{"compound": "Cs6TaNbPo8", "space_group": "#215", "method": "SCAN", "mean atomic volume [Å3/atom]": 51}
{"compound": "Mn4Co5", "space_group": "#139", "method": "PBEsol+DMFT", "maximum long-time d-shell magnetic moment in the paramagnetic phase [μ_B]": 3.412, "largest instantaneous d-shell moment m_inst [μ_B]": 3.603}
{"compound": "Fe4PdPtB4", "space_group": "#83", "system": "AFM, alternating (001) planes", "method": "r²SCAN", "mean atomic volume [Å3/atom]": 10}
{"compound": "MgIn2Se4 (magnesium indium selenide)", "space_group": "#227", "method": "LDA", "remark": "doubtful: it includes the strain energy of another functional's geometry", "ΔH_f [eV per atom]": -0.7}
{"compound": "MnTe (manganese monotelluride)", "space_group": "#216", "system": "-1.5% isotropic strain within the (111) plane", "method": "PBEsol", "mean atomic volume [Å3/atom]": 30, "expt.": "unstrained MnTe (P63/mmc): volume = 25.70 Å³/atom (300 K, diffraction)"}
{"compound": "BaLiBiTe3", "space_group": "#11", "method": "PET-MAD-S 1.6 (machine-learned potential)", "bulk elastic modulus [GPa]": 29}
{"compound": "indium orthovanadate-III", "system": "+1% isotropic strain within the (001) plane", "method": "HSE06", "remark": "doubtful", "harmonic average of the effective mass of holes over crystal directions [m₀]": 1.477}
{"compound": "SnS2O8", "space_group": "#12", "system": "P = 2 GPa", "method": "rev-vdW-DF2", "average electron effective mass [m₀]": 0.72}
{"compound": "Fe6C3N2", "space_group": "#166", "system": "P = 6 GPa", "method": "CHGNet 0.3.0 (machine-learned potential)", "mean atomic volume [Å3/atom]": 9}
{"compound": "C8H6N2O2Se4", "space_group": "#2", "method": "r2SCAN+D3(BJ)-ATM", "mean atomic volume [Å3/atom]": 13}
{"compound": "Ag3PSe4", "space_group": "#31", "method": "r²SCAN", "maximum first-shell Se–neighbour separation r_max [angstrom]": 2.239}
{"compound": "ordered CdS0.2Te0.8", "space_group": "#166", "method": "MACE-MPA-0 (machine-learned potential)", "mean atomic volume [Å3/atom]": 27}